Simulation summary

| compound | space group | case | theory | remark | result | measured |
|---|---|---|---|---|---|---|
| Cu2CdSiS4 | Pmn21 | - | PBEsol0 | - | calculated E_g 2.98 eV | band gap 2.45 eV (wurtz-stannite, 300 K, indirect) |
| monoclinic Ag4Pd2Ti | C2/m | under 5 GPa pressure | MS1 | - | calculated E_g 0.00 eV | - |
| Ta4Fe5Ge | P4/mmm | on the lattice of V4Fe5Ge | GGA-PBEsol | - | net spin moment 0.31 μB/atom | - |
| trigonal PbAl2Co2 | P-3m1 | - | r²SCAN | - | density of electronic states g(E) within roughly 0.2 eV on either side of the Fermi level 0.684 states/eV per atom | - |
| AgCo4Ni3 | P3m1 | - | LDA | - | density of electronic states g(E) within roughly 0.2 eV on either side of the Fermi level 1.125 states/eV per atom; spin polarisation in the vicinity of the Fermi level -67.10 %; maximum site-projected spin moment 1.637 Bohr magnetons | - |
| BaCaSeTe | Cm | - | vdW-DF | doubtful: it includes the strain energy of another functional's geometry | formation energy per atom -2.05 eV atom⁻¹ | - |
| Ca8Zn6CdGa | Cmmm | - | PET-OMat-S (machine-learned potential) | - | polycrystalline shear modulus in the Voigt-Reuss-Hill approximation 22.29 GPa; E_VRH 54.12 GPa; Poisson's ratio ν_H in the Hill approximation 0.214; polycrystalline longitudinal sound velocity 4.093 km/s; speed of sound (shear waves, polycrystal) 2.469 km/s; Debye temperature (elastic) 276.5 K | - |
| Nb3W3Ga2 | R32 | +0.5% biaxial strain in the (11-20) plane | r²SCAN | - | volume 16.3 Å³/atom | - |
| tetragonal AgCoCaSi2 | I-4m2 | - | WC | - | net spin moment 0.18 μB/atom | - |
| trigonal NbHf2S3Te3 | P3m1 | - | r²SCAN | - | density of electronic states g(E) within roughly 0.2 eV on either side of the Fermi level 0.464 states/eV per atom | - |
| orthorhombic MoV2O8 | Cmm2 | (010) plane strained biaxially by +2% | GGA-PBEsol | - | volume 13.2 Å³/atom | unstrained MoV2O8 (Cmm2): volume 13.18 Å³/atom (diffraction) |
| tetragonal PdRhAs | P4/nmm | uniaxially strained by +0.8% along [100] | HSE06 | - | density of electronic states g(E) within roughly 0.2 eV on either side of the Fermi level 0.128 states/eV per atom; strain-induced change in total energy 0.447 meV atom⁻¹; uniaxial tensile stress (negative in compression) 1.178 GPa | - |
| B8 MgTe | - | - | HLE17 | - | calculated E_g 1.50 eV | MgTe (F-43m): band gap 3.5 eV (quoted in the Experimental column of Table 1) |
| orthorhombic Sn2Ag2Sr | Pmmn | - | HSE06 | - | formation energy per atom -0.34 eV atom⁻¹ | - |
| tetragonal SnCs2Cl2At2 | I4/mmm | - | GGA-PBEsol | - | electron effective mass 0.25 mₑ | - |
| BaVMnP2 | I-4m2 | - | PET-OMat-S (machine-learned potential) | - | lowest zone-centre optic mode frequency (negative when imaginary) 95.11 cm^-1 | - |